First-principles data

compound  symmetry  case  functional  remark  result  measured
Ag18Bi5PdSe18  P1  -  r2SCAN+rVV10  -  K_0 39 GPa  -
ThSi2-type YSi2  I41/amd  (105) surface  r2SCAN meta-GGA  -  E_ads(H) from r2SCAN 0.156 eV; adsorption energy of CO calculated with the r²SCAN functional -0.73 eV; ΔE(H*) − ΔE(CO*) computed with r2SCAN 0.88 eV  -
Ba2CoO4  Pnma  -  r2SCAN meta-GGA  -  net spin moment 0.00 Bohr magnetons per atom  -
RbSbB2O6  Pmn21  -  HSE06+D3  -  calculated energy gap 5.12 eV  -
ordered CuIn0.5Ga0.5S2  I-42m  -  r2SCAN meta-GGA  -  formation energy -0.67 eV atom⁻¹  -
In2AsSe  P4/mmm  -  r2SCAN meta-GGA  -  atomic volume 23.7 Å^3/atom  -
Heusler ScCu2Al(1 1 0) surface  -  -  r2SCAN meta-GGA  -  E_vac − E_F 3.83 eV  -
BiCdS2Br  C2/m  -  r2SCAN+rVV10  -  atomic volume 24.8 Å^3/atom  volume 24.94 Å³/atom (293 K, diffraction)
LiMg2Ag2  Cmcm  -  r2SCAN meta-GGA  -  density 5.06 g/cm^3; energy relative to the most stable decomposition products 12 meV/atom; E_coh 2.33 eV atom⁻¹; density of states at the Fermi energy 0.29 per eV per atom  -
Cs2AgTaS4(0 1 2) surface  Fddd  -  r2SCAN meta-GGA  -  specific surface energy 0.18 J m⁻²  -
ordered Sc0.125Ga0.875N  Cm  Hf at the Ga position  a hydrogen-like model (on r2SCAN's band mass)  a hydrogen-like estimate  min(E_T − E_V, E_C − E_T) for the deepest defect level in HSE06 0.03 eV; Hf donor level below the conduction band minimum (HSE06) 0.03 eV  -
Ba2ZrS4  Pnma  NM calculation  r2SCANh  -  calculated minimum vertical gap between the valence and conduction bands 3.36 eV; density 3.87 g/cm^3  -